crystal  symmetry  case  theory  remark  result  lab value
C₇H₇ClO₄  P-1  P = 1 GPa  rVV10  -  atomic volume 9.5 A^3/atom  C7H7ClO4 (P-1) at ambient pressure: volume 10.36 Å³/atom (120 K, diffraction)
TiIrGe  P-6m2  -  DFT-HSE06  -  lowest optical phonon frequency at Γ (imaginary shown as negative) 114.1 cm⁻¹  -
LaRhPdSbAs  P4/nmm  -  r2SCAN+rVV10  -  density of states within about 0.2 eV of the Fermi energy 0.404 states/eV per atom  -
HgSiSbAs  I2₁2₁2₁  -  DFT-PBEsol  -  atomic volume 26.8 A^3/atom  -
C₂As₂F₁₂N₂Te₄  P2₁/c  P = 4 GPa  DFT (LDA)  doubtful  mh* (harmonic average over directions) 1.909 m0  -
NaF5  I41/amd  at 20 GPa  GW (G0W0@r2SCAN)  -  calculated VBM–CBM gap 2.03 eV  -
CsHgTlCl₆  P312  +2% [11-20] uniaxial strain  mBJ  -  effective mass of electrons 2.40 m0  -
CsMg₄SbAs₂  P4/mmm  +1% isotropic strain within the (100) plane  DFT-PBEsol  -  effective mass of electrons 0.18 m0  -
HfCrN  P4/nmm  -1% [001] uniaxial strain  DFT-HSE06  -  calculated VBM–CBM gap 0.00 eV  -
AlB4N3As2  R3m  -  GFN1-xTB (tight binding)  -  density of states within about 0.2 eV of the Fermi energy 0.016 states/eV per atom; arithmetic mean of the Voigt and Reuss shear moduli 71.12 GPa; Young's modulus (Voigt–Reuss–Hill average) 189.2 GPa; second-order elastic constant C11 268.6 GPa; second-order elastic constant C12 173.9 GPa; second-order elastic constant C13 84.58 GPa  -
Pt₃AgCu₂Al₂  Pmmm  -  DFT-PBEsol  -  formation energy from the elements -0.55 eV/atom  -
TiAuNiGa  F-43m  on the lattice of TiPdNiGa  DFT-PBEsol  -  density of states within about 0.2 eV of the Fermi energy 0.581 states/eV per atom; mean Fermi velocity ⟨vF⟩ 3.951 10⁵ m/s; maximum local spin moment 0.000 μ_B  -
Rb₂I₃BrF₂  Amm2  Amm2 site ordering, fraction of unlike pairs = 0%  DFT-HSE06  -  theoretical density 3.931 g cm⁻³; average distance from each atom to its closest neighbor 2.629 Å; a 8.463 Å; b 8.466 Å; c-axis lattice parameter 15.79 Å  -
CoPt₂Cu₃  Pmmm  -  DFT-PBEsol  -  atomic volume 12.6 A^3/atom  -
ordered Ga₀.₄Al₀.₆P  Cm  -0.75% [100] uniaxial strain  MACE-MPA-0+D3(BJ) (machine-learned potential)  -  atomic volume 20.1 A^3/atom  -
BaSnO₂Br₂  P4mm  -  DFT-PBEsol  doubtful: it includes the strain energy of another functional's geometry  formation energy from the elements -1.54 eV/atom  -